Crystal  Symmetry  Functional  Result  measured
(01-12) LaLuO₃ surface  R-3  DFT (r2SCAN)  specific surface energy 1.01 J/m^2  -
(20-21) CaRh₂Zn₃ surface  P6/mmm  DFT (PBEsol)  WF 3.78 eV  -
BiInS₂  P2₁/m  r²SCAN+rVV10  cell volume per atom 26.4 Å³ per atom  -
Li₂HfGeO₅  P4/nmm  DD-RSH-CAM with spin-orbit coupling  computed DD-RSH-CAM minimum direct gap minus fundamental gap 0.08 eV  -
Li2W2O7  P21/c  DFT (r2SCAN)  computed band-gap energy 3.26 eV  Li2W2O7 (P-1): optical gap = 4.03 eV (powder, absorption onset in UV-Vis diffuse reflectance)
(101) Co₄GaGeAs₂ surface  Pm  r²SCAN+rVV10  specific surface energy 1.83 J/m^2  -
K2WO4  C2/m  GW (G₀W₀@r²SCAN)  computed band-gap energy 7.34 eV  -
HfPd₂Ag₂  Cmmm  DFT (PBEsol)  ΔE_f -0.46 eV per atom  -
MoSi₂  Pnma  DFT (r2SCAN)  D_calc 5.98 g/cm^3; decomposition energy ΔE_d (compound minus competing phases) 6 meV atom⁻¹; cohesive energy per atom 5.44 eV per atom; total DOS at the Fermi energy 0.08 per eV per atom  MoSi2 (tetragonal, I4/mmm): density = 6.24 g/cm³ (theoretical density)
Ti₂PSe₂  P6₃/mmc  DFT (r2SCAN)  ΔE_f -1.28 eV per atom  -
(111) BaLa₂MnO₅ surface  I4/mcm  r²SCAN+U  E_vac − E_VBM 2.75 eV  -
Sc₄Hf₈Ta₄C₁₅  R-3m  DFT (r2SCAN)  cell volume per atom 12.5 Å³ per atom  -